First-principles data

GGA-PBE run on lanthanum nickel aluminum oxide La2NiAlO6 (space group No. 123), external pressure of 5 GPa finished: average volume per atom = 10.9 A^3/atom
SevenNet-0 (machine-learned potential) run on ZrAlMo4N6 (space group P-3m1) finished: lowest ω_opt(Γ) (< 0 if imaginary) = -73.10 cm⁻¹
PET-OMat-S+D3(BJ) (machine-learned potential) run on HfSn3S8 (space group R-3m), -1% uniaxial strain along [1-100] finished: average volume per atom = 22.8 A^3/atom
r²SCAN run on HfTiMo2N4 (space group Pmm2) finished: theoretical density = 9.644 g cm⁻³, average distance from each atom to its closest neighbor = 2.153 angstrom, lattice parameter a = 2.935 angstrom, length of lattice vector b = 5.476 angstrom, cell length c = 5.081 angstrom, mean distance d_avg of the 6 nearest atoms from the Ti site = 2.142 angstrom
Stillinger-Weber (force field) run on CdHgS2 (space group Cm), +1% uniaxial strain along [100], other dimensions held finished: energy relative to the unstrained structure = 0.827 meV atom⁻¹, longitudinal stress in uniaxial tension (+) or compression (−) = 1.060 GPa
GGA-PBE run on tin oxide SnO, atomically thin sheet (remark: doubtful: the differences between the cells may be largely numerical noise or rounding) finished: lowest ω_opt(Γ) (< 0 if imaginary) = 87.05 cm⁻¹
HSE run on CSi (space group No. 194) finished: calculated electronic band gap = 1.43 eV; vs measured: CSi (6H, P63mc): band gap 3.0 eV (UV-Vis-NIR transmission)
HSE run on 18R-ZnS (space group R3m), started as R3m (form 1) finished: calculated electronic band gap = 3.27 eV; vs measured: ZnS (phase not stated): band gap 3.8 eV (direct)
PET-OMat-S (machine-learned potential) run on CsCl-type CuZr finished: polycrystalline longitudinal sound velocity = 4.444 km/s, transverse wave speed c_T in a polycrystalline solid = 1.791 km/s, Debye temperature derived from elastic moduli = 233.0 K; vs measured: CuZr (amorphous): transverse speed of sound 1.98 km/s (ultrasonic velocity), Debye temperature 231 K
PET-MAD-S 1.6 (machine-learned potential) run on MgZnTi2O6 (space group R3), +1% biaxial strain in the (0001) plane finished: average volume per atom = 10.4 A^3/atom
GGA-PBE run on Ta-Mn-Rh-Al compound TaMnRhAl (space group No. 216) finished: formation enthalpy = -0.56 eV/atom
r²SCAN run on GeHf2O8Ti (space group No. 3), uniaxial strain ∥ [001]: -0.75% finished: lattice parameter a = 5.429 angstrom, length of lattice vector b = 5.457 angstrom, cell length c = 5.648 angstrom, theoretical density = 6.791 g cm⁻³, average distance from each atom to its closest neighbor = 1.929 angstrom, minimum distance from Hf to its nearest neighbors = 2.032 angstrom
r²SCAN run on In2TeSe (space group R3m) finished: conduction-band effective mass = 0.08 m₀
CHGNet 0.3.0 (machine-learned potential) run on O6SiSnZn2 (space group No. 146) finished: average volume per atom = 10.2 A^3/atom
PBE+D3(BJ) run on BeBrCl (space group No. 46), uniaxial strain ∥ [001]: -1% finished: average volume per atom = 24.3 A^3/atom
MACE-MPA-0 (machine-learned potential) run on VNbO4 (space group Cmmm), +3% biaxial strain in the (001) plane finished: average volume per atom = 12.1 A^3/atom